DFT results

Pd-Ir-Co compound Pd3IrCo12 (#187) | SevenNet-l3i5 (machine-learned potential) | volume: 12 Å³/atom
Li-Sc compound LiSc (#129) | MACE-MPA-0 (machine-learned potential) | volume: 22 Å³/atom
Ta3GeSi5 (#5) | DFT (PBE) | volume: 15 Å³/atom
lithium cobalt gallium oxide LiCo2GaO4 (#12) | DFT (PBEsol) | volume: 9 Å³/atom
potassium chloride KCl (#221) | DFT (PBE) | volume: 28 Å³/atom; vs measured: KCl (Fm-3m): volume 31.15 Å³/atom (diffraction)
ordered GeS0.25Te0.75 (#6) | rVV10 | volume: 28 Å³/atom
YAlIn2N4 (Cmmm) | PET-OMat-S (machine-learned potential) | volume: 12 Å³/atom
ZrSSe (Imma) | r2SCAN meta-GGA | volume: 25 Å³/atom
SiGe3N4O2 (#1) | MACE-MPA-0 (machine-learned potential) | volume: 14 Å³/atom
HfSnS2Se2 (Pm) | SevenNet-0+D3(BJ) (machine-learned potential) | volume: 23 Å³/atom
K2BrCl (P4/mmm) | DFT (PBEsol) | volume: 33 Å³/atom
monoclinic Cu2GeS3 | PET-MAD-S 1.6 (machine-learned potential) | volume: 18 Å³/atom
NaO3I (#198) | DFT (PBEsol) | volume: 16 Å³/atom; vs measured: NaO3I (Pna21): volume 14.94 Å³/atom (diffraction)
Ca-Ag compound CaAg (#63) | DFT (PBEsol) | volume: 26 Å³/atom; vs measured: volume 27.22 Å³/atom (diffraction)
Mn-Fe-Co compound MnFeCo (#42) | DFT (PBEsol) | volume: 11 Å³/atom
Si2GeO6 (#21) | PBE+D3 | volume: 15 Å³/atom